compound & symmetry & system & measured & theory & remark & result \\
\hline
V$_{2}$MoO$_{6}$(001) surface & P4$_{2}$/mnm & 4.1-Å-thick slab & - & hybrid DFT (HSE06) & - & electronic density of states near the Fermi level (within about 0.2 eV) 0.291 states/eV per atom \\
Cu2O & Pn-3m & As substituting for Cu, 1 in 16 & - & LDA+U & doubtful: the moment doesn't fit the electron count, so bands are partly filled on this k-mesh & theoretical highest occupied to lowest unoccupied eigenvalue gap 0.000 eV \\
CuZnAs & F$\bar{4}$3m & - & - & MS-PBEl & - & theoretical energy band gap 0.0 eV \\
Mg$_{2}$Zn$_{4}$Se$_{2}$S$_{3}$Te & Cm & - & - & r²SCANh & - & theoretical energy band gap 2.2 eV \\
VMo$_{2}$CrN$_{4}$ & P$\bar{6}$m2 & niobium atom occupying a molybdenum lattice site, 1-in-8 replacement & - & DFT (r2SCAN) & - & lattice parameter a 2.772 Å; unit-cell parameter c 10.98 Å; average nearest-neighbor distance at the 6-coordinate dopant site 2.198 Å; ΔV/V (per-atom volumes) 0.582 % \\
Cu$_{3}$Sn & P6$_{3}$/mmc & - & - & r²SCAN+SOC & - & electronic density of states near the Fermi level (within about 0.4 eV) 0.255 states/eV per atom \\
BiAlO$_{3}$(001) surface & Pcca & 9.8-Å-thick slab & - & SOGGA & doubtful: it includes the strain energy of another functional's geometry & surface energy 1.6 J m⁻² \\
Sr$_{3}$Pd$_{6}$Bi$_{2}$Sb & P$\bar{3}$m1 & neutral vacant palladium site, calculated in a cell of 36 atoms & - & hybrid DFT (HSE06) & - & electronic density of states near the Fermi level (within about 0.4 eV) 0.268 states/eV per atom \\
BaRhAl6 & P4/mmm & neutral Ba vacancy, 32-atom cell & - & SCAN+rVV10 & - & electronic density of states near the Fermi level (within about 0.4 eV) 0.402 states/eV per atom \\
CaCu2S2 & P-3m1 & - & - & MACE-MPA-0 (machine-learned potential) & - & volume per atom 18 A^3/atom \\
SrRh$_{2}$ & P6$_{3}$/mmc & - & - & DFT (r2SCAN) & - & lattice parameter a 5.424 Å; unit-cell parameter c 8.921 Å \\
FePd$_{3}$ & C2/m & silver atom occupying a palladium lattice site (site 3 of 3), 1-in-24 replacement & - & PET-OMat-S (machine-learned potential) & - & substitution energy E$_{sub}$ 0.4 eV \\
ZrTeS$_{4}$ & C2/m & 2D form, 2 layers thick & - & DFT (LDA) & doubtful & electron band mass 0.19 m_0 \\
RaPo$_{3}$ & P4/mbm & - & - & DFT (r2SCAN) & - & lattice parameter a 8.464 Å; unit-cell parameter c 4.507 Å \\
Ca$_{2}$Zn$_{6}$Si$_{3}$ & P31m & - & - & DFT (PBEsol) & - & lattice parameter a 7.403 Å; unit-cell parameter c 4.069 Å \\
Zr6NbRh5 & C2/m & Mn substituting for Zr (next to 2 Nb and 6 Rh), 1 in 12 & - & hybrid DFT (HSE06) & doubtful: it includes the strain energy of another functional's geometry & substitution energy E$_{sub}$ 0.3 eV \\
RbSr$_{2}$TaO$_{5}$ & Immm & - & - & HSE12s & - & theoretical energy band gap 5.2 eV \\
Ca$_{2}$PtO$_{4}$ & Pbam & sulfur atom occupying an oxygen lattice site (next to 2 Pt), 1-in-16 replacement & - & DFT (r2SCAN) & - & substitution energy E$_{sub}$ 1.7 eV \\
CaPtCuGa$_{2}$(100) surface & P4/nmm & 6.4-Å-thick slab & - & DFT (r2SCAN) & - & theoretical energy band gap 0.0 eV \\
ScSbTe(010) surface & Pnma & 4.0-Å-thick slab & - & optPBE-vdW & - & surface energy 0.6 J m⁻² \\
SrMg$_{2}$As$_{2}$(10$\bar{1}$1) surface & P$\bar{3}$m1 & 10.1-Å-thick slab & - & hybrid DFT (HSE06) & - & theoretical smallest direct gap 2.168 eV \\
L12 TiRh$_{3}$ & - & palladium atom occupying a rhodium lattice site, 1-in-24 replacement & - & DFT (r2SCAN) & - & electronic density of states near the Fermi level (within about 0.4 eV) 0.818 states/eV per atom \\
La4IrSe2S & P2/m & - & - & DFT (r2SCAN) & - & lattice parameter a 7.497 Å; lattice parameter b 4.187 Å; unit-cell parameter c 7.585 Å \\
ScIr$_{2}$Ga$_{4}$(0001) surface & R$\bar{3}$m & 6.9-Å-thick slab & - & DFT (PBEsol) & doubtful & workfunction 4.3 eV \\
Mg2Pd3Sn2 & R3m & - & - & r²SCAN+SOC & - & theoretical energy band gap 0.0 eV \\
MgPt2In & I4/mmm & (100) surface, 10.4 Å film & - & DFT (r2SCAN) & - & theoretical energy band gap 0.0 eV \\
Zn$_{3}$Ta$_{2}$O$_{8}$ & C2/c & lanthanum atom occupying a tantalum lattice site, 1-in-4 replacement & undoped Zn3Ta2O8 (C2/c): band gap 4.5 eV (powder, UV-Vis diffuse reflectance) & DFT (PBEsol) & - & theoretical max. energy gap near E$_{F}$ 3.235 eV; theoretical highest occupied to lowest unoccupied eigenvalue gap 0.000 eV \\
TaSn2PtSe8 & P3m1 & - & - & DFT (r2SCAN) & - & electronic density of states near the Fermi level (within about 0.4 eV) 0.192 states/eV per atom \\
Ag2HgI4 & I-42m & (101) surface, 17.0 Å film & Ag2HgI4 (I-4): band gap 2.45 eV (nanostructure, diffuse reflectance) & DFT (r2SCAN) & - & theoretical smallest direct gap 1.810 eV \\
Ba$_{2}$PbF$_{6}$(001) surface & Immm & 19.2-Å-thick slab & - & DFT (PBEsol) & - & EA 0.6 eV \\
Ta$_{6}$PdRhPt$_{4}$ & I4/mmm & - & - & LDA (VWN) & - & electronic density of states near the Fermi level (within about 0.4 eV) 0.641 states/eV per atom \\
Pb4SnSTe4 & Cm & Bi substituting for Te (site 4 of 4), 1 in 12 & - & r²SCAN+rVV10 & - & lattice parameter a 7.815 Å; lattice parameter b 4.520 Å; unit-cell parameter c 18.37 Å; average nearest-neighbor distance at the 6-coordinate dopant site 3.152 Å; ΔV/V (per-atom volumes) 0.608 % \\